Within PBEsol, the (10$\bar{1}$0) surface of U$_4$ReOsAl$_6$ intermetallic (P$\bar{3}$m1, trigonal) (9.0 Å film) is found to have a surface energy γ of 1.5 J/m².
A neutral O interstitial in TiSi2NbC4 (P3m1) (32-atom cell, from the pure elements) was studied in SevenNet-0 (machine-learned potential), where its E$_f$ equals -0.6 eV.
Neutral V$_\text{Ga}$ (next to 3 As and 1 P) in Al$_3$Ga$_3$PAs$_5$ (Pm, monoclinic) (24-atom cell) was studied in MGGAC (remark: doubtful: the moment doesn't fit the electron count, so bands are partly filled on this k-mesh), where its net spin magnetic moment per cell equals 1.227 μ_B and its maximum local spin moment equals 0.328 μ_B.
Within r2SCAN, Ga$_8$P$_2$As$_5$Sb (Pm, monoclinic) is found to have a lattice parameter along the a axis of 6.928 Å, a length of lattice vector b of 3.998 Å and a lattice parameter c of 13.18 Å.
Neutral B$_\text{i}$ in Y$_3$Cu$_2$Ga$_7$ intermetallic (R$\bar{3}$m, rhombohedral) (48-atom cell) was studied in SOGGA, where its DOS near E$_F$ (about ±0.4 eV) equals 0.334 states/eV per atom.
The (001) surface of lanthanum vanadate (I4$_1$/a, tetragonal) (8.9 Å film) was studied in HSE06, where its calculated VBM–CBM gap equals 4.6 eV. When bulk LaVO4 (monoclinic monazite, P21/c) is measured, the band gap is 3.4 eV (powder, 300 K, diffuse reflectance).
Zr$_\text{Sc}$ in ScSH (P$\bar{6}$m2, hexagonal) (1 in 8) was studied in HSE06, where its calculated max. energy gap near E$_F$ equals 1.635 eV and its calculated ε(lowest unoccupied) − ε(highest occupied) equals 0.000 eV.
Within LDA, the (10$\bar{1}$1) surface of AlB2-type yttrium diboride (P6/mmm, hexagonal) (6.8 Å film) (remark: doubtful: it includes the strain energy of another functional's geometry) is found to have a surface energy γ of 2.2 J/m².
Within SevenNet-l3i5 (machine-learned potential), Rh3Ni4 (I4/mmm) is found to have an incompressibility of 243 GPa.
Within PBEsol, the (110) surface of AgAl3 (P4/nmm) (4.1 Å film) is found to have a surface energy γ of 1.1 J/m².
Within LDA, the (11$\bar{2}$0) surface of Pb$_3$SnO$_6$ (lead tin oxide) (R$\bar{3}$, rhombohedral) (8.9 Å film) (remark: doubtful: the cells may differ in a second way, such as a distortion that only some of them made, so their differences needn't come from the stated change) is found to have an electron affinity of 4.9 eV.
The (010) surface of TlInTiF$_6$ (thallium indium titanium fluoride) (Cm, monoclinic) (6.0 Å film) was studied in HISS, where its ionisation energy equals 6.7 eV.